We ran r2SCAN+U+rVV10 on CuFe2GeC2O4F12 (C2/c) and found that its volume is 12.8 Å^3/atom.

When In2SiS5 (C2) (spin-restricted) is calculated with r2SCAN+rVV10, the volume is 23.4 Å^3/atom.

We ran r²SCAN on VIrBe2 intermetallic (Fm-3m) and found that its volume is 11.0 Å^3/atom.

We ran r2SCAN+rVV10 on In3NbS6 (indium niobium sulfide) (Cm) and found that its volume is 22.2 Å^3/atom.

We ran HSE on Na8ZnMn2O3F8 (P3m1) and found that its volume is 12.6 Å^3/atom.

We ran r2SCAN+rVV10 on Sb3S4 (C2/m) and found that its volume is 26.9 Å^3/atom.

We ran r²SCAN on SrZnSb3 (C2/m) and found that its volume is 29.1 Å^3/atom.

We ran r²SCAN on ZrW4B5 (zirconium tungsten boride) (Cmcm) and found that its volume is 10.8 Å^3/atom.

We ran r2SCAN+rVV10 on TiGeNbTe4 (P-1) and found that its volume is 26.4 Å^3/atom.

We ran r2SCAN+rVV10 on BeSn2N2 (beryllium tin nitride) (P1) and found that its volume is 15.4 Å^3/atom.

When Sr2MgIn2N4 (Cm) is calculated with r²SCAN, the volume is 16.3 Å^3/atom.

We ran r²SCAN on ScNi2Al2Si (scandium nickel aluminum silicide) (P6/mmm) and found that its volume is 14.1 Å^3/atom.

When NbFeB2 (niobium iron boride) (Pnma) is calculated with r²SCAN, the volume is 9.8 Å^3/atom.

We ran r2SCAN+rVV10 on CrCl2 (chromium chloride) (P21/c) and found that its volume is 21.2 Å^3/atom. As measured, CrCl2 (Pnnm) has a volume of 22.88 Å³/atom (diffraction).

We ran r2SCANh on GaTiTaO6 (gallium titanium tantalum oxide) (P-421m) and found that its volume is 10.7 Å^3/atom.

When NiMn2O4 (nickel manganese oxide) (P2/m) is calculated with r2SCAN+U, the volume is 10.9 Å^3/atom. Measurements on NiMn2O4 (Fd-3m) find a volume of 10.77 Å³/atom (diffraction).

When Ra2MoO4 (radium molybdenum oxide) (Pnma) is calculated with r2SCAN+U, the volume is 19.5 Å^3/atom.

We ran r²SCAN on Ca4SnO5 (calcium tin oxide) (P21/m) and found that its volume is 15.1 Å^3/atom.

When BaGe2Te3 (R-3c) is calculated with r2SCAN+rVV10, the volume is 34.5 Å^3/atom.

When Ag3ScZrTe5 (silver scandium zirconium telluride) (R3m) is calculated with r2SCAN+rVV10, the volume is 26.7 Å^3/atom.

When DyFe2Co3 intermetallic (P63mc) is calculated with r²SCAN, the volume is 13.8 Å^3/atom.

We ran r2SCAN+U+rVV10 on FeSnO(BO3) (Pnma) and found that its volume is 12.3 Å^3/atom.

We ran r2SCAN+rVV10 on CuAg2P (copper silver phosphide) (I4/mmm) and found that its volume is 17.6 Å^3/atom.

We ran r2SCAN+U+rVV10 on CoCrF7 (I-4) and found that its volume is 11.8 Å^3/atom.